Calculated properties

When ordered Al0.25Sc0.5In0.25N (P2/m, #10) is calculated with B3LYP, the computed electronic band gap is 3.04 eV.
When TaNi7 (P-6m2, #187) is calculated with HSE, the computed electronic band gap is 0.00 eV.
We ran HSE on ordered Sb2Se0.5S0.5 (P-3m1, #164) (on the lattice of Bi4SeS) and found that its computed electronic band gap is 0.00 eV.
We ran B1WC on Ge2SeTe (Pmn21) (+2.4% biaxial strain in the (010) plane) and found that its computed electronic band gap is 1.27 eV.
When CoNiSi2 (Pmc2_1, #26) (+1% biaxial strain in the (001) plane, other dimensions held) is calculated with r²SCAN, the computed electronic band gap is 0.00 eV.
We ran HSE on CoNiFe6 (Cmmm, #65) and found that its computed electronic band gap is 0.00 eV.
When Na2H11PO8 (Pmn21) (+3% uniaxial strain along [100]) is calculated with CAM-B3LYP, the computed electronic band gap is 10.25 eV.
We ran GLLB-SC on CdZn5STe3Se2 (Pm) and found that its computed electronic band gap is 1.43 eV.
When MgNi2Ga (P4/mmm, #123) is calculated with LDA, the computed electronic band gap is 0.00 eV.
When InBi2 (P6/mmm) (+1.6% uniaxial strain along [1-100], other dimensions held) is calculated with optB88-vdW, the computed electronic band gap is 0.00 eV.
When TiV3Pb2Ge2 (P3m1, #156) is calculated with GGA-PBEsol, the computed electronic band gap is 0.00 eV.
We ran HSE06+D3 on C6H9N3Te2 (P2_1, #4) and found that its computed electronic band gap is 1.97 eV.
As measured, unstrained PbHfO3 (perovskite, Pbam) has a band gap of 3.4 eV (optical measurement). We ran B1WC on lead hafnate (P2_1/m, #11) (on the lattice of PbTiO3) and found that its computed electronic band gap is 3.34 eV.
We ran LDA on cesium tetrabromomanganate(II) (I4/mmm, #139) (remark: not the ground state) and found that its computed electronic band gap is 0.90 eV.
We ran GGA-PBEsol on NiNb4 (C2/m, #12) and found that its computed electronic band gap is 0.00 eV.
We ran HSE on Ba2CdGe2O7 (P-421m) and found that its computed electronic band gap is 4.61 eV.